Calculations on vacancy-ordered double perovskite I₆K₂Pt (space group Fm3̄m, cubic) with HSE06@PBE yield a calculated energy band gap of 1.03 eV. When I6K2Pt (P4/mnc) is measured, the optical gap is 1.36 eV (powder).
Calculations on AlGaN₃Sc (space group I4mm, tetragonal) with SevenNet-0 (machine-learned potential) (remark: without LO-TO splitting) yield a highest optical phonon frequency at Γ of 709 cm^-1.
Calculations on GeN₈Si₄Sn (space group R3m, rhombohedral) with PET-MAD-S 1.6 (machine-learned potential) (remark: without LO-TO splitting) yield a highest optical phonon frequency at Γ of 922 cm^-1.
With LDA, we obtain for Al₂AsSb (space group R3m, rhombohedral) ([11̄00], [0001] shear strain component = +1.5%) a calculated energy band gap of 0.42 eV.
With LDA, we obtain for GeIn₂O₇Si (space group Cm, monoclinic) (biaxially strained by -1.6% in the (100) plane) a calculated direct gap Eg,dir of 2.408 eV.
With PBEsol, we obtain for Cd₃MgS₂Se₂ (space group Amm2, orthorhombic) (+2.4% biaxial strain parallel to (010), zero out-of-plane strain) a mean nearest-neighbour distance of 2.563 Å, a shortest Se–neighbor distance in the first coordination shell of 2.622 Å and a distance from Se to its farthest first-shell neighbor of 2.652 Å.
With r2SCAN, we obtain for ThGeO4 (space group I41/a) (+1.5% biaxial strain in the (001) plane, other dimensions held) (remark: doubtful) a directionally averaged hole effective mass (harmonic mean) of 1.748 m_0.
With LDA, we obtain for Bi₂GeTe₄ (space group R3̄m, rhombohedral) an average volume per atom of 30.6 Å³ per atom. As measured, Bi2GeTe4 (R-3m) has a volume of 29.61 Å³/atom (diffraction).
With PET-OMat-S (machine-learned potential), we obtain for Co₅Mn₂Pt (space group P4/mmm, tetragonal) a formation energy of 0.04 eV atom⁻¹.
With PBEsol, we obtain for Mg₃S₄Zn (space group Pm3̄m, cubic) (biaxially strained by -2.25% in the (001) plane) an average volume per atom of 16.4 Å³ per atom.
With r2SCAN, we obtain for Ge₅Si₄Sn (space group I4̄m2, tetragonal) a calculated energy band gap of 0.42 eV.
Calculations on bcc Pt with PBE yield a density ρ of 20.55 g/cm3, a mean nearest-neighbour distance of 2.736 Å, a cell length a of 3.159 Å and a minimum Pt–neighbor distance d_min of 2.736 Å. In the lab, Pt (native platinum, Fm-3m) shows a density of 21.45 g/cm³.
Calculations on YZn (space group Pm3̄m, cubic) (lattice fixed to that of LaZn) with MACE-MPA-0 (machine-learned potential) yield a Voigt–Reuss–Hill shear modulus of 21.63 GPa, a modulus of elasticity (Hill average) of 52.29 GPa, a C11 of 55.45 GPa, a C12 of 17.14 GPa, a C44 of 23.47 GPa and a ν_VRH of 0.209. When unstrained YZn (Pm-3m) is measured, the C11 is 99.7 GPa (single crystal, single-crystal measurement), the C12 is 46.5 GPa (single crystal, single-crystal measurement) and the C44 is 47.3 GPa (single crystal, single-crystal measurement).
Calculations on cubic HfO₃Sr with PBEsol (remark: doubtful) yield a directionally averaged hole effective mass (harmonic mean) of 1.240 m_0.
Calculations on BInN₂ (space group R3m, rhombohedral) (8 GPa) with PET-OMat-S (machine-learned potential) (remark: without LO-TO splitting) yield a highest optical phonon frequency at Γ of 1170 cm^-1.
With vdW-DF-cx, we obtain for CoNi₃ (space group Cmmm, orthorhombic) (biaxially strained by +2% in the (001) plane) an average DOS within approximately ±0.2 eV of the Fermi level of 1.414 states/eV per atom, an avg. Fermi velocity vF of 2.403 10⁵ m/s, a DOS spin polarization near EF of -77.51 % and a largest local magnetic moment (spin contribution) of 1.675 μ_B. In experiments on unstrained CoNi3 (alloy, Fm-3m), the ordered moment is 1.9 μB (for Co, neutron diffuse scattering).
Calculations on HfO₄Ta (space group R3̄m, rhombohedral) with PBEsol yield an average volume per atom of 10.4 Å³ per atom.
With r2SCAN, we obtain for Mo₃N₄W (space group P3̄m1, trigonal) an average DOS within approximately ±0.4 eV of the Fermi level of 0.366 states/eV per atom and a total-energy difference E − E(ordered P6̄m2) of -49.31 meV/atom.
Calculations on NbPtSSe₃ (space group P3m1, trigonal) (lattice fixed to that of VPtSSe₃) with PBE+D3(BJ) yield an average DOS within approximately ±0.2 eV of the Fermi level of 0.529 states/eV per atom.
Calculations on SeTe₇Zr₄ (space group P3m1, trigonal) with rVV10 yield a calculated energy band gap of 0.00 eV.
Calculations on O₂S (space group P4₁2₁2, tetragonal) with PBEsol yield a ⟨ε∞⟩ of 2.538, an isotropically averaged refractive index n(λ → ∞) of 1.593 and a birefringence (ne − no) of 0.084. When O2S (Aea2) is measured, the refractive index is 1.48 (film, at 670 nm, 85 K, two-angle laser interferometry).
With SevenNet-l3i5 (machine-learned potential), we obtain for rock salt ErSb (biaxially strained by +2% in the (111) plane) an average volume per atom of 29.6 Å³ per atom. In experiments on unstrained ErSb (Fm-3m), the volume is 28.46 Å³/atom (diffraction).
With HSE06@PBE, we obtain for B1 BaSe (+1.5% biaxial strain parallel to (001), zero out-of-plane strain) a calculated energy band gap of 2.75 eV. In the lab, unstrained BaSe (Fm-3m) shows a band gap of 3.58 eV.
With PBE, we obtain for Hf₃N₄Nb (space group R3̄m, rhombohedral) (-3% biaxial strain parallel to (0001), zero out-of-plane strain) a mean nearest-neighbour distance of 2.201 Å, a shortest N–neighbor distance in the first coordination shell of 2.185 Å and a distance from N to its farthest first-shell neighbor of 2.225 Å.
Calculations on InBSb2 (space group P-4m2) with r2SCAN yield an average volume per atom of 26.0 Å³ per atom.
Calculations on CdO₆Sn₂Zn (space group R3, rhombohedral) with PBE yield a CBM effective mass of 0.14 m_0.
With rev-vdW-DF2, we obtain for CuGaO₂ (space group Cmc2₁, orthorhombic) an average volume per atom of 11.7 Å³ per atom. In the lab, CuGaO2 (R-3m) shows a volume of 11.32 Å³/atom (diffraction).
With PBEsol0, we obtain for Cd₃MgO₆Zn₂ (space group Cm, monoclinic) a calculated energy band gap of 2.34 eV.
With PET-MAD-S 1.6 (machine-learned potential), we obtain for S₅Se₂TeZr₄ (space group Cm, monoclinic) (remark: without LO-TO splitting) a highest optical phonon frequency at Γ of 317 cm^-1.
Calculations on Mg5Al (space group P2/m) with PBE yield a formation energy of 0.01 eV atom⁻¹.
Calculations on AlAsBiIn (space group Pmm2, orthorhombic) with PET-OMat-S (machine-learned potential) yield a frequency of the lowest Γ-point optical mode (negative values denote imaginary frequencies) of 46.49 cm^-1.
Calculations on KLaS₆Sn₂ (space group P4/mmm, tetragonal) with PBEsol yield a formation energy of -0.89 eV atom⁻¹.